DFT-PBEsol run on In2N5Sc2Y (R3m), +2% (0001) biaxial strain finished: calculated band-gap energy = 1.25 eV
HSE06@PBE run on GeMg2O6Si (Cm) finished: calculated band-gap energy = 5.27 eV
DFT-PBEsol run on Co6Fe (R-3m), +0.75% (0001) biaxial strain finished: calculated band-gap energy = 0.00 eV
DFT-PBE run on open-framework Si (Si24) (Cmcm) finished: calculated band-gap energy = 0.51 eV [expt.: band gap 1.29 eV (powder, optical absorption edge)]
DFT-PBEsol run on HfO3TeZr, two-dimensional crystal, +1% uniaxial strain along the shortest lattice vector finished: calculated band-gap energy = 1.00 eV
hybrid DFT (HSE06) run on In2LaN3 (P-3m1) finished: calculated band-gap energy = 1.30 eV
HSE06@PBE run on CGe2O6 (C2), -1.6% (001) biaxial strain finished: calculated band-gap energy = 5.70 eV
hybrid DFT (HSE06) run on GeSn2Te3 (P-3m1), +5.4% [1-100]/[11-20] shear strain finished: calculated band-gap energy = 0.00 eV
r2SCAN+D3(BJ) run on LiS2Sb (C2/c) (remark: doubtful: so small a gap may close between the k-points) finished: calculated band-gap energy = 0.05 eV
BLYP run on In4N2PSb (Cm), +2% equibiaxial strain in (001), other strain components zero finished: calculated band-gap energy = 0.00 eV
DFT-PBE run on VW3 (Cmmm), -0.5% (001) biaxial strain finished: calculated band-gap energy = 0.00 eV
GW (G0W0@PBE) run on AlGaInP3 (P3m1) finished: calculated band-gap energy = 1.63 eV